DFT results

Y2ScGaN [P4/mmm] by OFR2 => V/N 19 A^3/atom
Ag2CoAl3 [P4/mmm] by DFT (LDA) => V/N 14 A^3/atom
RbLi₂YCl₆ [No. 148], at 6 GPa by DFT-r2SCAN => V/N 24 A^3/atom
W₈NbMo [No. 2], -3% (001) biaxial strain by DFT-HSE06 => V/N 15 A^3/atom
CsK₄CuO₂Se [No. 123], uniaxially strained by +0.75% along [001] by r²SCAN+D3(BJ)-ATM => V/N 29 A^3/atom
BaCo2C2 [I4/mmm] by DFT-PBEsol => V/N 13 A^3/atom
SrIrGe₃ [No. 42] by PET-OMAD-S (machine-learned potential) => V/N 20 A^3/atom
Ti₃NiRh₂ [No. 123] by DFT (LDA) => V/N 14 A^3/atom
InScGaY2N5 [Cm] by DFT-r2SCAN => V/N 15 A^3/atom
Sn₅PbSi₄Ge₂ [No. 1] by DFT-PBEsol => V/N 28 A^3/atom
MgMoN2 [P63/mmc], at 6 GPa by DFT-PBEsol => V/N 9 A^3/atom [expt.: MgMoN2 (P63/mmc) at ambient pressure: volume 9.68 Å³/atom (298 K, diffraction)]
BeAg₂SiTe₄ [No. 121] by PET-OMAD-S (machine-learned potential) => V/N 28 A^3/atom
GaAl2BP4 [R3m], -2.4% biaxial strain in the (0001) plane by GFN1-xTB (tight binding) => V/N 19 A^3/atom
TaNbRu [Fmmm] by SevenNet-l3i5 (machine-learned potential) => V/N 18 A^3/atom
ordered Ge₀.₅Si₀.₅O₂ [No. 65], at 3 GPa by DFT-r2SCAN => V/N 8 A^3/atom
rhombohedral Al₄C₃ [No. 166] by PET-MAD-S 1.6 (machine-learned potential) => V/N 12 A^3/atom [expt.: volume 11.42 Å³/atom (diffraction)]
Ti3Pd5 [P4/mmm] by HSE12s => V/N 15 A^3/atom
orthorhombic NiGe [Pnma], +1% uniaxial strain along [001] by r²SCAN+rVV10 => V/N 13 A^3/atom [expt.: unstrained NiGe (Pnma): volume 13.40 Å³/atom (diffraction)]
A15 Mo3Ge [Pm-3n] by DFT-PBEsol => V/N 15 A^3/atom
Mg₂BN₂Br [No. 15], at 2 GPa by CHGNet 0.3.0 (machine-learned potential) => V/N 15 A^3/atom
Al5N2P3 [R3m], -2.4% uniaxial strain along [11-20] by HISS => V/N 16 A^3/atom
Zn3HgS3Se [Amm2] by r²SCAN+SOC => V/N 22 A^3/atom
β-Bi₂Ti₄O₁₁, +2% (001) biaxial strain by PET-OMat-S (machine-learned potential) => V/N 13 A^3/atom [expt.: unstrained Bi2Ti4O11 (C2/m): volume 12.24 Å³/atom (diffraction)]
KYO₂ [No. 194] by SevenNet-l3i5 (machine-learned potential) => V/N 17 A^3/atom
Li5PS [P4/mmm], -0.8% uniaxial strain along [001] by rev-vdW-DF2 => V/N 14 A^3/atom
ordered Cs₀.₂₅K₀.₇₅H [No. 139], +1.6% (001) biaxial strain by DFT-r2SCAN => V/N 26 A^3/atom
AgTlSTe [No. 24] by MACE-MPA-0 (machine-learned potential) => V/N 31 A^3/atom
Sb₃GaN₄ [No. 156] by HISS => V/N 15 A^3/atom
TaNb₂Os₃Rh₆ [No. 12] by optPBE-vdW => V/N 15 A^3/atom
ZrRuRhZn [No. 47] by DFT-HSE06 => V/N 15 A^3/atom
ZrAuGa [No. 216] by DFT-HSE06 => V/N 20 A^3/atom
MgHfAu2 [Fm-3m] by DFT-HSE06 => V/N 18 A^3/atom